Simulation summary

Ga1 Hf2 Sb3 (P-4m2), 1.5 GPa; r²SCAN; volume change -1.435 %
Ba2 Ga4 S3 Se1 Te4 (Pm); PET-MAD-S 1.6 (machine-learned potential); compression modulus 28 GPa
Al1 In2 N5 Sc2 (Imm2); r²SCAN; atomic volume 11.3 Å³/atom
YIr2Sn (I4/mmm); GGA-PBEsol; density of states N(E) averaged over approximately E_F ± 0.2 eV 0.237 states/eV per atom; mean Fermi velocity ⟨v_F⟩ 8.475 10⁵ m/s; G_VRH 76.50 GPa; isotropic Young's modulus in the Voigt–Reuss–Hill (VRH) scheme 200.6 GPa; C11 245.8 GPa; C12 147.5 GPa
W2Al (P-3m1); r²SCAN; lattice constant a 4.438 Å; lattice parameter c 2.724 Å; crystallographic density D_x 14.11 g cm⁻³; average nearest-neighbor distance 2.683 Å
Hf2 Ir9 Ti1 (P-3m1); PET-OMAD-S (machine-learned potential); compression modulus 280 GPa
O2 S2 Sb4 Se1 Te1 (Cm), -2% [010] uniaxial strain; rVV10; calculated VBM–CBM gap 0.56 eV
ordered SnS0.5Se1.5 (C2/m); PET-MAD-S 1.6+D3(BJ) (machine-learned potential); ΔH_f -0.47 eV atom⁻¹
Cd1 La1 Mg1 Zn2 (I-4m2); PET-OMat-S (machine-learned potential); ΔH_f -0.30 eV atom⁻¹
rock-salt GaTe (Fm-3m), +6.75% shear strain between [001] and [110]; r²SCAN (remark: without LO-TO splitting); highest Γ-point phonon frequency 83 cm^-1 [experiment: unstrained GaTe (monoclinic layered, C2/m): highest zone-centre phonon 280 cm⁻¹ (300 K, Raman spectroscopy)]
Mg1 Pb2 Se5 Sn2 (R3m); r2SCAN+rVV10+SOC; density of states N(E) averaged over approximately E_F ± 0.2 eV 0.029 states/eV per atom
Ta1 Ti1 W6 (P4/mmm); GGA-PBEsol (remark: doubtful); density of states N(E) averaged over approximately E_F ± 0.2 eV 0.545 states/eV per atom
Bi1 Br6 Cs1 Mg1 (P312); GGA-PBEsol; atomic volume 39.4 Å³/atom
Cs1 H1 K1 P1 (P3m1); rSCAN (remark: doubtful: it includes the strain energy of another functional's geometry); ΔH_f -0.37 eV atom⁻¹
K2 O2 Pt1 (Cmc21); GGA-PBEsol; θ_D^el 232.8 K
In1 P1 S4 (I-4), +0.5% [001] uniaxial strain; DD-RSH-CAM; calculated smallest direct gap 4.152 eV [experiment: unstrained In1 P1 S4 (I-4): band gap 3.44 eV]
Ag2 Cd1 S1 Si1 Te3 (Cm); PBEsol+U (remark: doubtful); hole effective mass (harmonic mean over directions) 0.488 m_0
Ge3 Pb1 Te8 (P422); r2SCAN+SOC; density of states N(E) averaged over approximately E_F ± 0.4 eV 0.228 states/eV per atom
Al3 As1 In4 P6 (R3m); SCAN+rVV10; atomic volume 23.5 Å³/atom
Cl2 Sr2 Te1 (P-3m1); WC; C33 50.29 GPa; C44 25.16 GPa; isotropic Poisson ratio (VRH) 0.297; v_L (polycrystal) 3.865 km s⁻¹; polycrystalline transverse sound velocity 2.076 km s⁻¹; θ_D^el 219.6 K
In1 N4 Sc1 Y2 (P4/mmm), -0.5% (001) biaxial strain; r2SCAN+rVV10; calculated smallest direct gap 0.296 eV
AgAl2B6 (P6/mmm); HSE12s+SOC; calculated VBM–CBM gap 0.00 eV
ordered Hf0.5Ti0.5Ge2 (Amm2), -1.2% (001) biaxial strain; HSE06; density of states N(E) averaged over approximately E_F ± 0.2 eV 0.255 states/eV per atom; strain energy 4.138 meV per atom; mean in-plane stress σ_∥ (positive = tensile) -3.352 GPa
CaCu2Sn2 (C2/m), -0.5% uniaxial strain along [001]; MACE-MPA-0 (machine-learned potential); atomic volume 21.8 Å³/atom